Within GGA-PBEsol, ScAu3O6 (P-1) (remark: doubtful) is found to have a static permittivity of 12.4.
Within optB88-vdW, Zn2HgSe2Te (Cm) is found to have a mean electron mass of 0.04 m_e.
TaNb2W4Cu (R-3m) was studied in HSE12s, where its density of states within about 0.2 eV of the Fermi level equals 0.473 states/eV per atom.
Within HSEsol, BiSe2 (C2/m) (+1.5% equibiaxial strain in (001)) is found to have a calculated smallest direct gap of 1.198 eV.
W2RuAl3 (R-3m) was studied in r²SCAN, where its volume equals 14.4 Å³/atom.
Ba3HfGeO7 (I4mm) was studied in r²SCAN, where its mean electron mass equals 0.62 m_e.
AgPbSeF (P4/nmm) (+1% biaxial strain in the (001) plane) was studied in HSE, where its calculated band gap equals 1.95 eV.
Within SOGGA11, Ag7Zn3 (C2/m) (-3% biaxial strain parallel to (001), zero out-of-plane strain) is found to have a density of states within about 0.2 eV of the Fermi level of 0.241 states/eV per atom.
MoAl5 (R-3c) was studied in r2SCAN-L (remark: doubtful: it includes the strain energy of another functional's geometry), where its energy relative to the P321 structure equals 3.04 meV/atom.
Np3Tl (Pm-3m) was studied in LDA (remark: doubtful), where its energy of formation equals 0.98 eV/atom.
CoPt (P-3m1) was studied in EAM (force field), where its volume equals 13.0 Å³/atom. Measurements on CoPt (P4/mmm) find a volume of 13.34 Å³/atom (diffraction).
Within SevenNet-l3i5 (machine-learned potential), HfNi4Cd (F-43m) is found to have a volume of 13.4 Å³/atom.